Simulation summary

When zinc-blende boron phosphide (F4̄3m, no. 216) is calculated with r²SCAN+D3, the high-frequency relative permittivity is 8.74. Measurements on it find an electronic permittivity of 8.6 (zincblende).
We ran HSE06 on marcasite-type ruthenium diantimonide and found that its computed Eg^dir is 0.93 eV. In the lab, it shows a smallest direct gap of 0.79 eV (orthorhombic marcasite-type, single crystal, along c, infrared reflectivity).
When monoclinic sodium nickel oxide is calculated with revTPSS, the total magnetic moment per atom is 0.25 μ_B/atom.
We ran PBE0 on PrLuSe3 (Cmcm) and found that its heat of formation is -2.13 eV atom⁻¹.
When uranium diarsenide (UAs₂) (P4/nmm, no. 129) is calculated with r²SCANh, the mean atomic volume is 22.3 Å³/atom. When it is measured, the volume is 21.15 Å³/atom (diffraction).
We ran PBEsol on beryllium telluride (BeTe) (F4̄3m, no. 216) (remark: of the electrons alone, at long wavelengths) and found that its index of refraction is 2.74 and its Δn is 0.000. In experiments on BeTe (F-43m), the refractive index is 2.65 (at 589 nm).
When Fe₂BP₃O₁₂ (P6₃/m, no. 176) is calculated with RPBE (remark: in its own antiferromagnetic order), the total magnetic moment per atom is 0.00 μ_B/atom.
We ran DD-RSH-CAM with spin-orbit coupling on wolframite indium tantalate (P2/c, no. 13) (geometry: r2SCAN) and found that its computed Eg^dir is 6.66 eV.
We ran r²SCAN+D3 on alpha-tantalum hemicarbide (P3̄m1, no. 164) and found that its cell length a is 3.099 Å and its c-axis length is 4.926 Å. Experiment gives Ta2C (P-3m1) a = 3.097, c = 4.94 Å.
We ran r²SCAN+D4 on KOs2O6 (Fd-3m) and found that its computed band gap is 0.00 eV. As measured, KOs2O6 (Fd-3m) has a band gap of 0 eV (a metal, no gap).
When iridarsenite (iridium diarsenide) (P2₁/c, no. 14) is calculated with optB88-vdW, the cell length a is 6.150 Å, the cell parameter along the b axis is 6.154 Å, the c-axis length is 6.250 Å and the interaxial angle β is 112.98 deg. When it is measured, a = 6.055, b = 6.072, c = 6.159 Å (powder, on the paper's own axes).
When LaSbS₂Br₂ (P2₁/c, no. 14) is calculated with HSE06+D3, the mean atomic volume is 26.7 Å³/atom. Measurements on it find a volume of 28.48 Å³/atom (diffraction).